First-principles data

Pd₂PrSi₂ (I4/mmm)
functional: GAM
remark: not the ground state
DOS near E$_{F}$ (about ±0.4 eV): 2.213 states/eV per atom
spin polarisation in the vicinity of the Fermi level: 72.07 %
maximum local spin moment: 2.186 Bohr magnetons

Nb14FePt (P4/mmm), neutral Nb vacancy (site 3 of 5), 32-atom cell
functional: HSE06
DOS near E$_{F}$ (about ±0.4 eV): 0.625 states/eV per atom

BaH$_{2}$TeO$_{2}$F$_{4}$ (Pmn2$_{1}$)
functional: RS-DDH
calculated widest band gap in the vicinity of the Fermi level: 8.315 eV
calculated gap between the highest occupied and lowest unoccupied levels: 8.315 eV
experiment: optical gap 5.9 eV

Rb4CdP2 (R-3m), Ge substituting for P, 1 in 8
functional: PBEsol
substitution energy E$_{sub}$: 1.5 eV

Mn₄WNb (P3̄m1)
functional: PBEsol
second-order elastic constant C$_{33}$: 460.9 GPa
second-order elastic constant C$_{44}$: 94.03 GPa
Poisson's ratio (Hill): 0.346
longitudinal sound speed in the polycrystalline material: 6.219 km s⁻¹
transverse acoustic velocity v$_{T}$ in polycrystalline form: 3.020 km s⁻¹
Debye temperature Θ$_{D}$ from the average sound velocity: 437.1 K

Sn3Ge5Si4 (Cm)
functional: HSE06
calculated widest band gap in the vicinity of the Fermi level: 0.238 eV
calculated gap between the highest occupied and lowest unoccupied levels: 0.238 eV

Ti$_{3}$Nb$_{2}$C$_{4}$(001) surface (C2/m), 19.6-Å-thick slab
functional: r2SCAN
DOS near E$_{F}$ (about ±0.2 eV): 0.449 states/eV per atom

In5Sn2Bi4 (P2/m), neutral Bi-on-Sn antisite, 33-atom cell, from the pure elements
functional: PET-OMAD-S (machine-learned potential)
ΔE$_{f}$: 0.0 eV

Hf$_{2}$Ti$_{4}$In$_{3}$(100) surface (C2/m), 6.9-Å-thick slab
functional: HSE06
work function φ: 4.0 eV

B2 VRu (Pm-3m), Lu substituting for V, 1 in 16
functional: MACE-MPA-0 (machine-learned potential)
substitution energy E$_{sub}$: -0.4 eV

NiRhAgCu3 (I4/mmm)
functional: SevenNet-0 (machine-learned potential)
shear modulus (VRH average): 39.28 GPa
aggregate Young's modulus Y (VRH): 108.6 GPa
maximum zone-centre phonon frequency ω$_{max}$ of the modelled cell: 254.3 1/cm
excess enthalpy over a mechanical mixture of P4/mmm Rh$_{2}$AgCu$_{3}$ and P4/mmm Ni$_{2}$AgCu$_{3}$: -6.090 meV per atom
Poisson's ratio (Hill): 0.383
longitudinal sound speed in the polycrystalline material: 4.626 km s⁻¹

LaPt$_{4}$Ga$_{6}$ (P$\bar{6}$m2)
functional: HSE06
formation energy per atom: -0.9 eV atom⁻¹

Zr$_{4}$PtCu (P4/mmm)
functional: PBEsol
lowest q = 0 optical phonon frequency ν$_{opt}$ (minus sign if imaginary): 75.38 1/cm

LaBS3 (P21/m)
functional: HISS
calculated E$_{g}$: 2.7 eV
experiment: LaBS3 (Pna21): band gap 2.9 eV (powder, diffuse reflectance)

TlFeBr$_{3}$(010) surface (Pnma), 7.6-Å-thick slab
functional: PBEsol
total magnetic moment per atom: 0.8 μB per atom

HfZrTiNi4AsP3 (Pm)
functional: BEEF-vdW
remark: doubtful: it includes the strain energy of another functional's geometry
excess enthalpy over a mechanical mixture of Pm HfZrTiNi$_{4}$As$_{4}$ and Pm HfZrTiNi$_{4}$P$_{4}$: -12.51 meV per atom

Y$_{3}$GeTe$_{2}$ (C2/m), Lu$_{Y}$ center (site 2 of 2), 1/18 substitution
functional: HSEsol
DOS near E$_{F}$ (about ±0.4 eV): 0.285 states/eV per atom

wurtz-stannite MgCu$_{2}$SiS$_{4}$, Sb$_{S}$ center (site 2 of 3), 1/16 substitution
functional: PBEsol
remark: doubtful: the moment doesn't fit the electron count, so bands are partly filled on this k-mesh
M$_{tot}$ per cell: 0.731 Bohr magnetons
maximum local spin moment: 0.118 Bohr magnetons

antiferrodistortive SrTiO$_{3}$, Rh$_{Ti}$ center, 1/8 substitution
functional: HSE06
calculated widest band gap in the vicinity of the Fermi level: 1.425 eV
calculated gap between the highest occupied and lowest unoccupied levels: 1.362 eV
maximum local spin moment: 0.669 Bohr magnetons
experiment: undoped SrTiO3 (I4/mcm): band gap 3.2 eV (single crystal, 4.2 K, spectroscopic ellipsometry)

V5InC2 (Immm)
functional: PBEsol
Debye temperature Θ$_{D}$ from the average sound velocity: 568.1 K

Ba$_{2}$SrPb$_{2}$Nb$_{4}$O$_{15}$ (P3m1)
functional: MACE-MPA-0 (machine-learned potential)
remark: doubtful: the cell and its end members may not have kept one structure
excess enthalpy over a mechanical mixture of P3m1 Ba$_{3}$Pb$_{2}$Nb$_{4}$O$_{15}$ and P3m1 Sr$_{3}$Pb$_{2}$Nb$_{4}$O$_{15}$: -0.387 meV per atom

Ba$_{2}$LaNbO$_{6}$ (C2/m), In$_{Nb}$ center, 1/4 substitution
functional: r2SCAN+rVV10
M$_{tot}$ per cell: 2 Bohr magnetons
maximum local spin moment: 0.239 Bohr magnetons

Si$_{4}$CGe$_{3}$ (Pmm2), N$_{C}$ center, 1/4 substitution
functional: PET-OMAD-S (machine-learned potential)
substitution energy E$_{sub}$: -1.6 eV

Ag4Cu3Al (R3m), (11-20) surface, 7.0 Å film
functional: LDA
work function φ: 4.4 eV